First-principles data

Calculations on monoclinic HfO2 with r2SCAN yield an average volume per atom of 12 Å³/atom. In experiments on it, the volume is 11.53 Å³/atom (diffraction). Calculations on the (110) surface of fluorite SrF2 (Fm-3m) (8.0 Å film) with HSE06@PBE yield an ionization potential (IP) of 8.3 eV. When SrF2 (Fm-3m) is measured, the ionisation energy is 10.96 eV (printed as work function, counted from valence band top). Calculations on PtRhO4 (Cmmm) with PBE yield a density of states N(E) averaged over approximately EF ± 0.4 eV of 0.599 states/eV per atom. With LDA, we obtain for nitrogen incorporated on the oxygen sublattice in Cs2O (Pnnm) (1 of 8 replaced) a net spin magnetisation per cell of 1 μ_B and a maximum local spin moment of 0.839 μ_B. Calculations on a neutral hafnium-site vacancy in TiZrHfN3 (Imm2) (vs. pure elements, 30 atoms/cell) with PET-OMAD-S (machine-learned potential) yield a defect formation enthalpy ΔHf of 3.2 eV. Calculations on a sheet of InS (P63/mmc) (2 layers) with PBE0@PBE yield a calculated Eg^dir of 2.865 eV. In experiments on bulk InS (β, orthorhombic), the smallest direct gap is 2.58 eV. Calculations on AuMg3(0001) surface (P63/mmc) (12.8 Å slab) with PBE yield a density of states N(E) averaged over approximately EF ± 0.2 eV of 0.343 states/eV per atom. With PBE, we obtain for NbSiC2 (R3m) a density of states N(E) averaged over approximately EF ± 0.2 eV of 0.470 states/eV per atom and a Fermi-surface average of vF of 3.297 10⁵ m/s.